Computed values

At the DFT (PBEsol) level, AsLaLiSb in No. 129 shows an electrical resistivity at 300 K of 18.0 μΩ·cm. According to r2SCAN+rVV10, for the best-conducting or the mean polarisation, AgP2PtSr2 in No. 51 has a first plasmon energy E_p (best-conducting or mean polarisation) of 13.61 eV. According to DFT (r2SCAN), LiLaMg2 in Fm-3m has a crystal density of 3.03 g/cc, a formation energy ΔE_cp relative to the most competing phases of 88 meV/atom, an energy of cohesion of 2.26 eV atom⁻¹ and an electronic density of states at the Fermi level N(E_F) of 0.44 per eV per atom. According to a learned potential, on a structure that the potential relaxed and DFT didn't, AsO4Sb in No. 33 has an equilibrium volume V_0 from ML force field relaxation only (no DFT relaxation) of 12.15 Å³ per atom, a MLIP formation energy (MLIP-relaxed structure, no DFT relaxation) of -1.464 eV atom⁻¹ and a ΔE_MLIP vs. competing phases (MLIP-relaxed, not DFT-relaxed) of 36 meV/atom. In experiments on AsO4Sb (P21/m), the volume is 14.65 Å³/atom (diffraction). According to DD-r2SCANH with spin-orbit coupling, LiSnBr3 in P63 has a minimum direct energy gap less the fundamental gap with the dielectric-dependent hybrid DD-r²SCANH of 0.28 eV. At the r2SCAN+rVV10 level, Be2C6N6Os in No. 1 shows a theoretical direct band gap of 4.04 eV. According to r2SCAN+rVV10, N3SrZr2 in No. 164 has a mean atomic volume of 13.5 Å³ per atom. At the hybrid DFT (HSE06) level, Cl3Y2 in No. 12 shows a theoretical direct band gap of 1.32 eV. When Cl3Y2 (C2/m) is measured, the optical gap is 1.14 eV (at room temperature, from optical reflectance, on a pressed powder).